Pd$_3$Si$_2$ (R$\bar{3}$m), ε$_{biax}$ = +1.2% in the (0001) plane | DFT (PBEsol) | average volume per atom: 14.3 Å3/atom
CaAuSi (P4/nmm) | GAM | average volume per atom: 21.7 Å3/atom
InAlS$_3$ (Cc) | r2SCAN meta-GGA | average volume per atom: 24.4 Å3/atom
silver niobate (P4mm) | HSE06 hybrid DFT | average volume per atom: 12.5 Å3/atom [expt.: AgNbO3 (Pbcm): volume = 12.15 Å³/atom (292 K, diffraction)]
ZrPtGa2 (Cmcm) | MS0 | average volume per atom: 16.5 Å3/atom
Sr$_2$AgCuSe$_4$ (C2/m) | r2SCAN meta-GGA | average volume per atom: 27.2 Å3/atom
Zr$_3$PbO$_8$ (P$\bar{4}$3m) | PET-OMat-S+D3(BJ) (machine-learned potential) | average volume per atom: 11.6 Å3/atom
Ce$_2$BiO$_2$ (I4/mmm) | r2SCAN meta-GGA | average volume per atom: 21.3 Å3/atom [expt.: volume = 22.35 Å³/atom (diffraction)]
SnTiS2Se2 (P3m1), at 6 GPa | DFT-LDA | average volume per atom: 19.4 Å3/atom
MgPbF$_6$ (R$\bar{3}$) | DFT (PBEsol) | average volume per atom: 14.3 Å3/atom [expt.: volume = 13.88 Å³/atom (diffraction)]
Ga3AlPAs3 (P3m1), -2% biaxial strain in the (0001) plane | AM05 | average volume per atom: 21.4 Å3/atom
Ti4GeSi7 (P4mm) | DFT (PBEsol) | average volume per atom: 14.2 Å3/atom
TaNi$_2$B$_4$ (Immm) | PET-OMat-S (machine-learned potential) | average volume per atom: 8.7 Å3/atom
yttrium niobate (P2/c) | r2SCAN meta-GGA | average volume per atom: 12.2 Å3/atom [expt.: YNbO4 (C2/c): volume = 12.36 Å³/atom (diffraction)]
LiCuGa$_2$Se$_4$ (I$\bar{4}$) | r2SCAN+rVV10 | average volume per atom: 22.1 Å3/atom
YZrCu2Al2 (P-6m2) | r2SCAN+SOC | average volume per atom: 18.4 Å3/atom
Hf5BN4 (I4/m), at 6 GPa | DFT (PBEsol) | average volume per atom: 11.6 Å3/atom
CaZrIr$_2$ (P4/mmm), ε$_{biax}$ = -3% in the (001) plane | HSE06 hybrid DFT | average volume per atom: 18.0 Å3/atom
Cd$_2$Si$_2$AsSb$_3$ (C2) | DFT-LDA | average volume per atom: 27.5 Å3/atom
Mg$_6$S$_5$Se (P$\bar{3}$m1) | r2SCAN+SOC | average volume per atom: 18.1 Å3/atom
Ga$_2$NP (P3m1), ε$_{biax}$ = -1.2% in the (10$\bar{1}$0) plane | r2SCAN meta-GGA | average volume per atom: 15.4 Å3/atom
VAu$_4$ (I4/mmm) | DFT-LDA | average volume per atom: 15.8 Å3/atom
Ga$_2$Al$_2$P$_3$Sb (R3m) | GFN1-xTB (tight binding) | average volume per atom: 23.0 Å3/atom
Mg$_4$Bi$_2$AsPO$_{12}$ (Amm2), 6 GPa | PET-OMAD-S (machine-learned potential) | average volume per atom: 12.0 Å3/atom